DFT (PBEsol) predicts that ScInN2 (R-3m) has an elastic tensor component C13 of 102.3 GPa, an elastic tensor component C33 of 358.9 GPa and an elastic tensor component C44 of 86.13 GPa. PET-MAD-S 1.6 (machine-learned potential) predicts that trigonal SnCdSTe (P3m1) has an elastic tensor component C11 of 59.03 GPa, an elastic tensor component C12 of 27.24 GPa, an elastic tensor component C13 of 7.24 GPa, an elastic tensor component C33 of 19.77 GPa and an elastic tensor component C44 of -4.29 GPa. TPSS gives orthorhombic Ge2InNbO6 (Amm2) a calculated minimum direct energy gap of 2.950 eV. DFT (PBEsol) predicts that tetragonal PbLa2GeO6 (P4/mmm) has a formation energy of -2.0 eV atom⁻¹. DFT (LDA) gives cubic BP (Fm-3m) (remark: doubtful: it includes the strain energy of another functional's geometry) an energy relative to zinc blende of 987.7 meV per atom. DFT (PBEsol) gives rhombohedral MoHfLi2O6 (R3) a V/N of 11 A^3/atom. DFT (PBEsol) gives hexagonal Co2Si (P63/mmc) a mass per unit volume of 7.833 g/cm3, a nearest-neighbor distance averaged over all atoms of 2.285 Å, an a of 3.847 Å, a lattice parameter c of 4.830 Å and an average distance from the Co site to its first coordination shell of 2.473 Å. Measurements on Co2Si (α (orthorhombic), Pnma) find a density of 7.42 g/cm³. DFT (PBE) gives RuTiV2O8 (Cm) a calculated band gap E_g of 0.0 eV. DFT (PBEsol) gives orthorhombic NiPdPtFe (Pmmm) a DOS near E_F (about ±0.2 eV) of 0.855 states/eV per atom, a mean Fermi speed of 3.182 10⁵ m/s, a spin polarisation near the Fermi level of -53.73 % and a maximum local spin moment of 3.092 μ_B. DFT (r2SCAN) predicts that defect chalcopyrite In2ZnTe4 has a calculated minimum direct energy gap of 1.335 eV. As measured, it has a smallest direct gap of 1.87 eV (reflectivity). DFT (r2SCAN) gives orthorhombic SnMgO2 (Imma) (Imma order) a V/N of 17 A^3/atom. DFT (PBEsol) predicts that HfCoNiSi2 (I-4m2) has a DOS near E_F (about ±0.2 eV) of 0.705 states/eV per atom, a spin polarisation near the Fermi level of 5.27 % and a maximum local spin moment of 0.253 μ_B. DFT (PBE) gives rock-salt HfC (Fm-3m) (+1% uniaxial strain along [001]) a V/N of 13 A^3/atom. DFT (PBE) gives hexagonal Fe13La3B2 (P6/mmm) a formation energy of -0.1 eV atom⁻¹. DFT (PBE) gives orthorhombic FeCsS2 (Immm) (+1% uniaxial strain along [010]) (remark: doubtful: it relaxed to a cell whose proportions differ from the given one's by over 8%) a V/N of 30 A^3/atom. Experiment gives unstrained FeCsS2 (Immm) a volume of 28.79 Å³/atom (diffraction). HSE06@PBE gives wurtzite ZnSe (P63mc) (+3% biaxial strain in the (0001) plane, other dimensions held) a calculated band gap E_g of 2.1 eV. Experimentally, unstrained ZnSe (wurtzite, P63mc) has a band gap of 2.83 eV (300 K, direct). DFT (r2SCAN) predicts that AuCu3-type In3Y (Pm-3m) has a lowest q = 0 optical phonon frequency ν_opt (minus sign if imaginary) of 90.56 1/cm. DFT (PBEsol) gives M'-TaYO4 (-3.6% biaxial strain in the (001) plane) (remark: doubtful) an electron effective mass m* of 1.91 m₀. rev-vdW-DF2 predicts that trigonal NbTiZrN3 (P3m1) has a DOS near E_F (about ±0.2 eV) of 0.394 states/eV per atom. DFT (r2SCAN) gives rhombohedral TaLi2SbO6 (R-3) a formation energy of -2.4 eV atom⁻¹. DFT (PBEsol) predicts that monoclinic Ge3Si3N8 (Pm) has a V/N of 12 A^3/atom. DFT (r2SCAN) gives tetragonal Nb2HfBa3O9 (P4/mmm) a V/N of 14 A^3/atom. MACE-MPA-0 (machine-learned potential) gives monoclinic HfCdO3 (C2/m) a V/N of 15 A^3/atom. PBE0@PBE gives a nanosheet of Ge2SSe (-1.2% biaxial strain in its plane) an E_vac − E_VBM of 4.5 eV.